Calculated properties

RPBE predicts that ScNbNi6(0001) surface [P6_3/mmc, No. 194] has a non-dissociative H2O adsorption energy with the RPBE functional of -0.54 eV. a learned potential, on slabs that it relaxed and DFT didn't predicts that Na2AgF4 [P2_1/c, No. 14] has a weighted surface energy ⟨γ⟩ from the Wulff construction (slabs optimised with an ML potential, not with DFT) of 0.36 J/m2, an area fraction of the dominant facet family in the Wulff shape (MLIP-relaxed slabs, no DFT relaxation) of 39 %, a flatness of the equilibrium crystal shape from slabs relaxed with a machine-learning potential rather than DFT of 1.34, an equilibrium crystal shape (ECS) elongation from MLFF-relaxed slabs without DFT relaxation of 1.43 and a sphericity Ψ of the Wulff construction from slabs optimized with a machine-learned interatomic potential and not with DFT of 0.815. r²SCAN gives tetragonal Y2Ge2O7(001) surface an ionisation energy I at the semilocal level of 6.49 eV and a semilocal EA of 1.79 eV. r²SCAN gives MnRhGe [Ima2, No. 46] a density of 8.68 g/cm³, a signed distance to the hull of all other phases (positive above) of -81 meV per atom, an atomization energy per atom of 4.71 eV/atom and a DOS at the Fermi level of 0.37 per eV per atom. r²SCAN predicts that 4H-SiC(21-30) surface [P6_3mc, No. 186] has a surface energy per unit area of 3.14 J/m2. Experimentally, SiC (phase not stated) has a mean surface energy of 2.8 J/m² (ceramic). r2SCAN+rVV10 predicts that ordered CdTe0.25S0.75 [I-42m, No. 121] has a mean atomic volume of 27.2 Å³/atom. r²SCAN gives Ba4H6O(201) surface [P4_2/nmc, No. 137] an E_vac − E_VBM of 4.46 eV. RPBE gives the (001) surface of HoTiGe [P4/nmm] a ΔE_H (RPBE) of -0.22 eV. r2SCAN+rVV10 predicts that the (001) surface of CaCdSe2 [P-4m2] has a surface energy per unit area of 0.56 J/m2. r²SCAN gives Cs8Hg7CrH8F48(111) surface [Cm, No. 8] a surface energy per unit area of 0.13 J/m2. optB86b-vdW gives ScSbS3 [C2/m, No. 12] a formation energy per atom of -1.14 eV/atom. r²SCAN predicts that Sr6Ca7 [R-3m, No. 166] has a mean atomic volume of 50.6 Å³/atom. HSE06 predicts that scheelite HoVO4 (remark: 4f levels left out) has a theoretical bandgap of 4.32 eV. In the lab, HoVO4 (I41/amd) shows a band gap of 3.79 eV (optical absorption). r²SCAN gives a neutral O vacancy in Gd2Si2O7 [P-1] a change in total cell magnetization due to one vacancy of 0.00 μB. the study of a defect (r2SCAN, against HSE06's band edges) predicts that an interstitial C atom in YTa3N6 [P2_1/m, No. 11] has a defect formation energy E_f (EF at midgap, most favorable chemical potentials) of 1.69 eV and an interstitial E_f at EF = Eg/2 (elemental chemical potential) of 1.05 eV. r²SCAN predicts that Sc32MnSb31 [Im-3m, No. 229] has a maximum local magnetic moment of 4.35 μB, a μ0M of 0.12 T and a magnitude of the spin polarization at the Fermi level of 48 %. HSE06 predicts that Co(SCN)2 [C2/m, No. 12] has a theoretical bandgap of 1.90 eV. Measurements on it find a band gap of 3.2 eV (powder, diffuse reflectance). r²SCAN predicts that La5Al2 [C2/c, No. 15] has a net magnetic moment μ of 0.00 μ_B/atom. r²SCAN gives Ta8Au(110) surface [I4/mmm, No. 139] a surface energy per unit area of 2.40 J/m2. HSE06 predicts that Ag2TeBr6 [P2_1/c, No. 14] has a theoretical minimum direct energy gap of 2.74 eV and a theoretical band gap with SOC of 2.51 eV. r2SCAN+rVV10 predicts that the (001) face of grumiplucite (Bi2HgS4) has a surface energy per unit area of 0.32 J/m2. r2SCAN+rVV10 gives AuIrSe4(100) surface [P2/m, No. 10] a semilocal EA of 5.55 eV and an ionisation energy I at the semilocal level of 5.73 eV. r2SCAN+rVV10 predicts that AuSb(210) surface [Fm-3m, No. 225] has a work function Φ of 4.69 eV. r2SCAN+rVV10 predicts that Hf2TaMn3 [Pbcm, No. 57] has a shear modulus of elasticity of 78 GPa and a modulus of elasticity in tension of 187 GPa.